Calculated properties

* Na2TaBiO6 (space group P4/mmm), +1% uniaxial strain along [100]: PBEsol (remark: doubtful) average DOS within approximately ±0.2 eV of the Fermi level 0.221 states/eV per atom
* ordered Mg0.5Cd0.5SnSe2 (space group Cmmm): PBE mass density 5.686 g/cm^3, avg. NN distance rNN 2.898 Å, a-axis lattice constant 8.295 Å, lattice parameter b 11.72 Å, lattice parameter c 4.146 Å, mean first-shell distance at the Se site 2.975 Å
* GeO, sheet: MS2 VBM depth below vacuum 5.86 eV
* NiAs-type CrAs: PBEsol average DOS within approximately ±0.2 eV of the Fermi level 0.604 states/eV per atom, mean Fermi speed 3.829 10⁵ m/s, degree of spin polarisation around EF 23.07 %, highest spin moment of any atom 2.216 Bohr magnetons; vs measured: CrAs (phase not stated): ordered moment 1.7 μB (for Cr, helimagnetic, ambient pressure, neutron diffraction)
* NaLaTi2O6 (space group P4/mmm), +3.38% shear strain between [110] and [001]: PBEsol strain energy 3.498 meV atom⁻¹, τ_shear 2.874 GPa
* Ti2SnO6 (space group C2), +2% biaxial strain in the (001) plane, other dimensions held: r2SCAN strain energy 0.276 meV atom⁻¹, mean biaxial stress (tension positive) 0.488 GPa
* HfTiRuN3 (space group P3m1): RPBE average DOS within approximately ±0.2 eV of the Fermi level 0.482 states/eV per atom
* CdSn3O4 (space group Cm): GW (G₀W₀@PBEsol) calculated Eg 1.23 eV
* GaAl2As3 (space group I-4m2): PBE (remark: doubtful) average electronic part of the relative permittivity 11.08
* Ga6N5P (space group P3m1): MS2 calculated Eg 0.00 eV
* Pb3Ga8 (space group Immm): r2SCAN calculated Eg 0.00 eV
* MgW (space group Cmmm), -0.75% biaxial strain parallel to (001): PET-OMAD-S (machine-learned potential) strain energy 2.635 meV atom⁻¹, mean biaxial stress (tension positive) -3.370 GPa
* CuAu-ordered Ga0.5Al0.5As (space group P-4m2), uniaxial strain ∥ [001]: +2%: LDA a-axis lattice constant 3.958 Å, lattice parameter c 5.736 Å, mass density 4.556 g/cm^3, avg. NN distance rNN 2.442 Å, distance from aluminum to the closest atom in its first coordination shell 2.447 Å, maximum first-shell Al–neighbour separation r_max 2.447 Å
* PbFI, sheet: r2SCAN calculated Eg (direct) 3.126 eV
* Co3NiSi8 (space group Cmmm), at 10 GPa: PBEsol calculated Eg 0.00 eV
* YScSi2O7 (space group C2): HSE06 calculated Eg (direct) 6.688 eV
* Bi2Te2S, atomically thin sheet: PBE calculated Eg (direct) 1.221 eV
* arsenopyrite (FeAsS), -0.75% biaxial strain parallel to (001): r2SCAN (remark: doubtful) harmonic average of the effective mass of holes over crystal directions 1.909 m_e
* ScZn2Ge2 (space group I4/mmm): SevenNet-0 (machine-learned potential) enthalpy of formation -0.27 eV atom⁻¹
* ordered InSe0.75S0.25 (space group P3m1): LDA (remark: doubtful: it includes the strain energy of another functional's geometry) enthalpy of formation -0.50 eV atom⁻¹
* Ge3Hf3N8 (space group Pm): PBEsol V/N 14.2 Å^3/atom
* OsSbS (space group P21/c), uniaxial strain ∥ [100]: +3%: PBEsol calculated Eg (direct) 1.179 eV; vs measured: unstrained OsSbS (P21/c): band gap 1.2 eV (powder, 300 K, handbook value)
* Cd2HgS2Se (space group P3m1), +1.6% biaxial strain parallel to (0001): PET-OMAD-S (machine-learned potential) (remark: without LO-TO splitting) ω_max(Γ) 274 cm⁻¹
* BaSnHfTiO6 (space group F-43m): PBEsol mass density 7.329 g/cm^3, avg. NN distance rNN 2.153 Å, a-axis lattice constant 8.063 Å, average nearest-neighbor distance at the 12-coordinate Ba site 2.851 Å